hcp La (P63/mmc), biaxially strained by -2.25% in the (10-10) plane, cell otherwise fixed by WC -> calculated band-gap energy 0.00 eV; vs observed: unstrained La (Fm-3m): band gap = 0 eV (a metal, no gap)
rock-salt SrS (Fm-3m) by GGA-PBEsol -> conduction-band effective mass 0.40 m_e
rhombohedral HfZrN2 (R3m) by GGA-PBEsol (remark: without LO-TO splitting) -> highest phonon wavenumber at q = 0 (without LO–TO splitting) 532 cm⁻¹
trigonal Pt2CuAl (P3m1) by EAM (force field) -> lowest ω_opt(Γ) (< 0 if imaginary) 57.06 cm⁻¹
tetragonal In2AlAs3 (I-4m2) by GGA-PBEsol -> volume per atom 26.3 A^3/atom
bcc Rb, +0.8% equibiaxial strain in (001) by r²SCAN -> average DOS within approximately ±0.2 eV of the Fermi level 0.825 states/eV per atom, mean carrier speed at the Fermi energy 8.181 10⁵ m/s, isotropically averaged Drude plasma energy 3.814 eV, in-plane Drude plasma frequency 3.818 eV, unscreened plasma frequency along c 3.808 eV, (ρλ)_avg over directions 26.54 10⁻¹⁶ Ω m²; vs observed: unstrained Rb (Im-3m): plasma energy = 3.65 eV (from optical plasma edge, core polarisation neglected)
zinc blende BAs, under 9 GPa pressure by GGA-PBEsol -> unit cell dimension a 4.691 Å, crystallographic density Dx 5.517 g/cm3, nearest-neighbor distance averaged over all atoms 2.031 Å, minimum first-shell distance around As 2.031 Å, longest As bond length in the first coordination shell 2.031 Å, (V − V0)/V0 -5.523 %; vs observed: BAs (F-43m) at ambient pressure: density = 5.22 g/cm³; BAs (zincblende, F-43m) at ambient pressure: a = 4.776 Å (298 K)
trigonal Pd2AuSbSn (P3m1) by BLYP -> volume per atom 22.1 A^3/atom
cubic K (Im-3m), -2% strain applied along the [110] axis by MACE-MPA-0 (machine-learned potential) -> volume per atom 74.5 A^3/atom; vs observed: unstrained K (Im-3m): volume = 72.23 Å³/atom (78 K, diffraction)
orthorhombic Ga2AlN3 (Imm2) by GGA-PBEsol -> lowest ω_opt(Γ) (< 0 if imaginary) 174.9 cm⁻¹, average lattice thermal conductivity at 300 K 116.8 W/m-K, Tr(κL)/3 at 300 K with zero isotopic mass variance 125.9 W/m-K
TiF2 (Fm-3m) by SevenNet-l3i5 (machine-learned potential) -> volume per atom 11.6 A^3/atom; vs observed: volume = 11.42 Å³/atom (diffraction)
Ir by optB88-vdW -> volume per atom 14.6 A^3/atom; vs observed: volume = 14.15 Å³/atom (diffraction)
tetragonal BaSrCl4 (P4/mmm) by GGA-PBEsol -> bulk modulus 36 GPa
rhombohedral TiMoN (R3m) by GGA-PBEsol -> volume per atom 11.9 A^3/atom
orthorhombic HfTiSi4 (F222) by PET-OMat-S (machine-learned potential) -> G_VRH 90.94 GPa, Young's modulus (Voigt–Reuss–Hill average) 222.5 GPa, Poisson's ratio from the Hill-averaged bulk and shear moduli 0.223, aggregate compressional wave velocity VP 6.447 km/s, transverse wave speed cT in a polycrystalline solid 3.849 km/s, Debye characteristic temperature from elastic data 511.2 K
wurtzite SiC by PBE+D3(BJ) -> volume per atom 10.4 A^3/atom; vs observed: volume = 10.34 Å³/atom (diffraction)